First-principles data

At the vdW-DF-cx level, magnesium selenide (MgSe) in R-3m, no. 166 shows a conduction-band effective mass of 0.24 mₑ.
According to PBEsol, AlBiB2O6 in C2, no. 5 (+2.25% shear, axes [100] and [010]) has an E(ε) − E(0) of 0.700 meV/atom and a shearing stress (τ) of 0.705 GPa.
At the r2SCAN+SOC level, MoV7 in P4/mmm, no. 123 shows a mean density of states in a window of roughly ±0.2 eV centred on EF of 1.495 states/eV per atom.
According to HSE06, chalcopyrite AGS (+1.6% biaxial strain in (100), no Poisson relaxation) has a calculated bandgap energy of 2.2 eV. When unstrained AgGaS2 (chalcopyrite, I-42d) is measured, the band gap is 2.75 eV.
At the HSE06 level, SnPbLi2S2Se2 in P2, no. 3 (biaxially strained by +1.5% in the (001) plane) shows a unit-cell parameter a of 6.914 angstrom, a length of lattice vector b of 6.974 angstrom, a unit-cell parameter c of 8.127 angstrom, a theoretical density of 4.762 g/cm³, a mean nearest-neighbor separation of 2.518 angstrom and a minimum first-shell distance around S of 2.392 angstrom.
At the PET-OMat-S (machine-learned potential) level, GaFeMn6O2 in Fm-3m, no. 225 shows a polycrystalline P-wave velocity of 4.752 km/s, a transverse acoustic velocity vT in polycrystalline form of 2.660 km/s and a Debye temperature from elastic constants of 348.7 K.
According to vdW-DF2, W2HfSe8 in P-3m1, no. 164 has a calculated bandgap energy of 0.6 eV.
According to WC, AlNiCoNb in P-43m, no. 215 has a spin polarization P close to the Fermi level of -21.10 % and a maximum local spin moment of 1.176 Bohr magnetons.
According to r2SCAN+rVV10, C4H4N6S2 in C2/c, no. 15 (at 8 GPa) has a calculated direct gap Eg,dir of 3.615 eV.
According to PBEsol, PdCo in Pmma, no. 51 (biaxially strained by -1.5% in the (001) plane) has a distance from cobalt to the furthest atom in its first coordination sphere of 2.727 angstrom and a (001) out-of-plane strain of 1.441 %.
According to MS1, Nb3Al in Immm, no. 71 has a mean atomic volume of 17 Å³ per atom.
According to r2SCAN+rVV10, W4SeTe7 in Pm, no. 6 has a theoretical density of 9.365 g/cm³, a mean nearest-neighbor separation of 2.679 angstrom, a unit-cell parameter a of 6.084 angstrom, a length of lattice vector b of 3.514 angstrom, a unit-cell parameter c of 14.16 angstrom and a cell angle beta (conventional cell) of 90.04 degrees.
According to r2SCAN+rVV10, H4SnNCl3 in R3, no. 146 has an incompressibility of 14 GPa.
At the HSE06 level, PbSnS2 in Amm2 (+1% biaxial strain in the (001) plane) shows a calculated bandgap energy of 1.2 eV. Experimentally, unstrained PbSnS2 (Pnma) has an optical gap of 1.05 eV.
According to r2SCAN, Au2SrGeS2Se2 in P21212, no. 18 has a hole effective mass (harmonic mean over directions) of 0.660 mₑ.
At the r2SCAN+rVV10 level, ZrHf2Se5Te in P3m1, no. 156 shows a mean density of states in a window of roughly ±0.2 eV centred on EF of 0.121 states/eV per atom.
According to HSE06, Ni2Pt5Co2Pd in P2/m, no. 10 (uniaxially strained by -2% along [100]) has a mean atomic volume of 14 Å³ per atom.
According to HSE06, Cu2Se in Pn-3m has a mean atomic volume of 24 Å³ per atom. Experimentally, Cu2Se (F-43m) has a volume of 16.60 Å³/atom (diffraction).
According to HSE06+D3(BJ), SbSe in Imm2 (-3% biaxial strain in the (010) plane) has a calculated bandgap energy of 0.0 eV.
According to CAM-B3LYP, Al3ScGa2N4P2 in Cm, no. 8 has a calculated bandgap energy of 3.8 eV.
At the PBEsol level, SnPtU in P-62m, no. 189 (uniaxially strained by +0.5% along [1-100]) shows a mean density of states in a window of roughly ±0.2 eV centred on EF of 2.431 states/eV per atom, a spin polarization P close to the Fermi level of 72.67 %, a maximum local spin moment of 2.217 Bohr magnetons, an E(ε) − E(0) of 0.216 meV/atom and a uniaxial stress σ (positive in tension) of 0.366 GPa.
According to r2SCAN, In2Al3P4Sb in Imm2 has an incompressibility of 73 GPa.
According to rev-vdW-DF2, AlNiLa in P-6m2, no. 187 has a calculated bandgap energy of 0.0 eV. Experiment gives AlNiLa (phase not stated) a band gap of 0 eV (a metal, no gap).
At the BEEF-vdW level, Co4RhRu in C2/m, no. 12 (remark: doubtful: it includes the strain energy of another functional's geometry) shows a formation energy per atom of 0.5 eV atom⁻¹.
According to AM05, gallium antimonate (GaSbO4) in Pnc2, no. 30 (remark: doubtful) has a conduction-band effective mass of 0.19 mₑ.
According to r2SCAN, GaBa2SbO6 in Fm-3m, no. 225 (remark: doubtful) has a hole effective mass (harmonic mean over directions) of 1.036 mₑ.
According to OFR2, Fe15Pt in Pm-3m, no. 221 has a total magnetic moment per atom of 2.3 Bohr magnetons per atom.
At the rev-vdW-DF2 level, gupeiite (triiron silicide) (opposite spins on successive (110) layers) shows a mean density of states in a window of roughly ±0.4 eV centred on EF of 1.185 states/eV per atom and a maximum local spin moment of 2.576 Bohr magnetons. Measurements on Fe3Si (Cu2MnAl type, Fm-3m) find an ordered moment of 2.15 μB (for Fe, Fe II site).
At the r2SCAN+D4 level, Au2Lu in P6/mmm, no. 191 (uniaxially strained by +3.6% along [0001]) shows a mean density of states in a window of roughly ±0.2 eV centred on EF of 0.536 states/eV per atom, an avg. Fermi velocity vF of 6.366 10⁵ m/s and a uniaxial stress σ (positive in tension) of 3.284 GPa.
At the r2SCAN level, AlNi2Hf2As in I-42d, no. 122 (uniaxially strained by +1% along [001]) shows a mean atomic volume of 17 Å³ per atom.
According to PBEsol, FeSi-type chromium monogermanide (at 9 GPa) has a unit-cell parameter a of 4.629 angstrom, a theoretical density of 8.346 g/cm³, a mean nearest-neighbor separation of 2.347 angstrom, a minimum first-shell distance around Cr of 2.347 angstrom, a distance from chromium to the furthest atom in its first coordination sphere of 2.840 angstrom and a volume strain εV of -4.485 %. When CrGe (FeSi type (B20), P213) at ambient pressure is measured, a = 4.8 Å.
According to LDA, C10H12P2O4 in P-1, no. 2 (remark: doubtful: it includes the strain energy of another functional's geometry) has a formation energy per atom of -0.3 eV atom⁻¹.